First-principles data

At the DFT (PBEsol) level, CaPdH6 (R-3m) shows an elastic modulus C13 of 22.34 GPa, an elastic modulus C33 of 79.87 GPa, an elastic modulus C44 of 25.59 GPa, a ν_H of 0.226, a longitudinal sound velocity v_l (polycrystalline) of 4.793 km/s and a transverse wave speed c_T in a polycrystalline solid of 2.852 km/s.

At the DFT (PBEsol) level, MgZrN2 (I41/amd) shows a lowest q = 0 optical phonon frequency ν_opt (minus sign if imaginary) of 175.1 cm⁻¹.

At the PET-MAD-S 1.6 (machine-learned potential) level, PbCd₄SeTe₄ (#139) shows a compression modulus of 49 GPa.

At the vdW-DF3-opt2 level, Ni2SnSb (P-6m2) shows an electronic DOS in a window of about ±0.2 eV centered on the Fermi energy of 0.497 states/eV per atom and a mean Fermi speed of 6.484 10⁵ m/s.

At the optB86b-vdW level, LuScHf₂Ge₈ (#8) shows an electronic DOS in a window of about ±0.4 eV centered on the Fermi energy of 0.309 states/eV per atom.

According to PET-OMAD-S (machine-learned potential), GaAl4N5 (Imm2) has a lowest q = 0 optical phonon frequency ν_opt (minus sign if imaginary) of 152.8 cm⁻¹, a mean κ_lat (T = 300 K) of 99.98 W/(m K) and a lattice thermal conductivity (κ_xx + κ_yy + κ_zz)/3 at 300 K with one isotope per element of 103.3 W/(m K).

At the PBEsol+DMFT level, HfMo2N (P4/nmm) shows a calculated band gap E_g of 0.0 eV.

According to DFT (LDA), NaMgAsO₄ (#82) has an enthalpy of formation of -2.1 eV/atom.

At the DFT (PBEsol) level, YNiB₂ (#38) (+0.75% strain applied along the [100] axis) shows a volume per atom of 13 Å3/atom.

According to PET-MAD-S 1.6 (machine-learned potential), Na₄GaI₃Cl₂ (#8) has a volume per atom of 30 Å3/atom.

At the hybrid DFT (HSE06) level, wurtzite indium arsenide (+0.8% strain applied along the [0001] axis) shows a calculated minimum vertical band gap of 0.385 eV. Experimentally, InAs (wurtzite, P63mc) has a band gap of 0.44 eV (nanostructure, 300 K, polarized photocurrent spectroscopy).

According to DFT (LDA), TeSe₂ (#5) (-2.25% (010) biaxial strain) has a calculated minimum vertical band gap of 0.690 eV.

At the HSEsol level, Ta₅Fe (#123) shows a lowest q = 0 optical phonon frequency ν_opt (minus sign if imaginary) of 61.27 cm⁻¹.

According to BEEF-vdW, CaCo₂SiGa (#107) has an enthalpy of formation of -0.4 eV/atom.

At the DFT (r2SCAN) level, CdY₂Ag (#123) (remark: without LO-TO splitting) shows a maximum zone-center phonon frequency (no LO-TO splitting) of 145 cm⁻¹.

At the DFT (r2SCAN) level, PdSn₂ (#225) (+3% strain along [001], no Poisson relaxation) shows a nearest-neighbor distance averaged over all atoms of 2.834 Å, a minimum distance from Sn to its nearest neighbors of 2.834 Å and a maximum first-shell bond length around tin of 2.834 Å.

At the hybrid DFT (HSE06) level, LiZnNO₄ (#82) shows a ρ of 3.417 g cm⁻³, a nearest-neighbor distance averaged over all atoms of 1.531 Å, an a-axis lattice constant of 4.669 Å, a length of lattice vector c of 6.703 Å and a mean bond length between the N site and its 4 nearest neighbours of 1.360 Å.

At the DFT (r2SCAN) level, AuCoO2 (P63/mmc) shows a lowest q = 0 optical phonon frequency ν_opt (minus sign if imaginary) of 58.12 cm⁻¹.

According to r2SCAN0, 2H-aluminum phosphide (under an applied pressure of 6 GPa) has a calculated band gap E_g of 3.5 eV. When AlP (phase not stated) at ambient pressure is measured, the band gap is 2.5 eV (at 0 or 4 K).

According to rVV10, Hf₂SnS₃Te₃ (#156) has a ρ of 6.445 g cm⁻³, a nearest-neighbor distance averaged over all atoms of 2.758 Å, an a-axis lattice constant of 3.844 Å, a length of lattice vector c of 19.23 Å and a mean bond length between the Sn site and its 3 nearest neighbours of 2.666 Å.

At the DFT (PBEsol) level, fluorite-type PtIn₂ shows a volume per atom of 22 Å3/atom. As measured, it has a volume of 21.48 Å³/atom (diffraction).

According to optB88-vdW, La2Lu2S4TeSe (C2) (remark: doubtful: it includes the strain energy of another functional's geometry) has an excess enthalpy over a mechanical mixture of C2/m Lu₄S₄TeSe and C2/m La₄S₄TeSe of 26.31 meV atom⁻¹.

At the DFT (r2SCAN) level, ordered Sc₀.₂₅Ga₀.₂₅Al₀.₅N (#111) shows an enthalpy of formation of -1.3 eV/atom.

According to DFT (LDA), Rb₂Ra₂S₃ (#12) has an enthalpy of formation of -1.6 eV/atom.